{"formula": "MgSiNSb", "sg": "#156", "case": "-2% [0001] uniaxial strain", "xc": "GGA-PBEsol", "average volume per atom [A^3/atom]": 19.3}
{"formula": "MnSn2", "sg": "#140", "case": "-2.25% (100) biaxial strain, out-of-plane dimension fixed", "xc": "GGA-PBEsol", "magnetic moment [μ_B/atom]": 0.62}
{"formula": "Ta3MoVC5", "sg": "#160", "xc": "GGA-PBE", "cell length a [Å]": 3.118, "c lattice constant [Å]": 37.95, "density ρ [g cm⁻³]": 11.69, "mean nearest-neighbour (NN) spacing [Å]": 2.191}
{"formula": "Mg5ZnO6", "sg": "#12", "case": "+2% (001) biaxial strain, out-of-plane dimension fixed", "xc": "GGA-PBE", "mean nearest-neighbour (NN) spacing [Å]": 2.132, "minimum distance from O to its nearest neighbors [Å]": 2.120, "maximum first-shell O–neighbour separation r_max [Å]": 2.205}
{"formula": "Hf2Ti5IrSi8", "sg": "#6", "xc": "r²SCAN", "minimum distance from Si to its nearest neighbors [Å]": 2.379, "maximum first-shell Si–neighbour separation r_max [Å]": 3.051}
{"formula": "MoSi2-type Zr2Pd", "sg": "#139", "xc": "GGA-PBEsol", "second-order elastic constant C13 [GPa]": 111.0, "second-order elastic constant C33 [GPa]": 162.2, "second-order elastic constant C44 [GPa]": 67.10, "ν_VRH": 0.329, "longitudinal sound velocity vl (polycrystalline) [km s⁻¹]": 4.987, "transverse sound velocity vt of the polycrystalline aggregate [km s⁻¹]": 2.516}
{"formula": "MgCdZn2Te4", "sg": "#6", "case": "(001)-plane biaxial strain: -2.25%", "xc": "HSE", "calculated band gap Eg [eV]": 1.98}
{"formula": "Au7Ag", "sg": "#47", "xc": "GGA-PBE", "N(EF) [states/eV per atom]": 0.283}
{"formula": "Sr3Fe2O5", "sg": "Immm", "xc": "r²SCAN", "largest local spin magnetic moment μ_spin [μB]": 3.550, "experiment": "ordered moment 2.76 μB (for Fe, at 1.4 K, by neutron diffraction, on a powder)"}
{"formula": "Ru2Ni", "sg": "#12", "xc": "RPBE", "N(E) within ~0.2 eV of EF [states/eV per atom]": 1.196}
{"formula": "TaSbO5", "sg": "#107", "xc": "r²SCAN", "remark": "doubtful: it includes the strain energy of another functional's geometry", "ΔHf [eV atom⁻¹]": -2.09}
{"formula": "zincblende ZnTe", "case": "(111)-plane biaxial strain: -1%", "xc": "GW (G0W0@PBE)", "calculated band gap Eg [eV]": 2.00, "experiment": "unstrained ZnTe (F-43m): band gap 2.39 eV (2 K)"}
{"formula": "elpasolite Cs2LiLaCl6", "case": "pressure: 2 GPa", "xc": "GGA-PBE", "average volume per atom [A^3/atom]": 29.2}
{"formula": "Ba4Zr3SnO12", "sg": "#229", "xc": "HSE06@PBE", "calculated band gap Eg [eV]": 5.69}
{"formula": "AlSb", "sg": "#216", "case": "-0.5% [111] uniaxial strain", "xc": "GGA-PBEsol", "average volume per atom [A^3/atom]": 29.3, "experiment": "unstrained AlSb (F-43m): volume 28.86 Å³/atom (diffraction)"}
{"formula": "BaSi2", "sg": "#191", "case": "pressure: 2 GPa", "xc": "RPBE", "calculated band gap Eg [eV]": 0.00, "experiment": "BaSi2 (phase not stated) at ambient pressure: band gap 1.3 eV (indirect, approximate)"}